Simulation summary

| Compound | Symmetry | lab value | Method | V/N [Å^3/atom] |
|---|---|---|---|---|
| Se | C2/m | Se (P21/c): volume = 28.47 Å³/atom (173 K, diffraction) | HSE06+D3(BJ) | 25.5 |